Simulation summary

| formula | space group | functional | volume per atom [Å³ per atom] | experimental value |
|---|---|---|---|---|
| MnS2Se4V2 | R3m, no. 160 | r2SCAN+rVV10 | 20 | - |
| Sr2Ag3AuAl4 | P-4m2 | r2SCAN | 22 | - |
| CoGa4RuSc3 | P-6, no. 174 | r2SCAN | 16 | - |
| Ni6PdPt2 | P4_2/mnm, no. 136 | r2SCAN | 12 | - |
| MoTa6W5 | Immm, no. 71 | r2SCAN | 17 | - |
| FrSc5Se8 | C2/m | r2SCAN+rVV10 | 26 | - |
| AsFeMn | P-62m, no. 189 | r2SCAN | 14 | volume 13.38 Å³/atom (diffraction) |
| AuMg8Rh2 | C2/m, no. 12 | r2SCAN | 18 | - |
| AgAl5 | P-1, no. 2 | r2SCAN | 16 | - |
| AgTiZn6 | P4/mmm, no. 123 | r2SCAN | 15 | - |
| BaCl12Sb2 | P1, no. 1 | r2SCAN+rVV10 | 28 | - |
| Ca4Rh4Si3 | C2/c | r2SCAN | 19 | - |
| As4Ca2Pd3Pt | P-4m2, no. 115 | r2SCAN | 19 | - |
| In4Pd2Sc3 | P-6, no. 174 | r2SCAN | 20 | - |
| Ag4InSr | F-43m, no. 216 | r2SCAN | 21 | - |
| CaCdO7P2 | P-1, no. 2 | r2SCAN | 12 | - |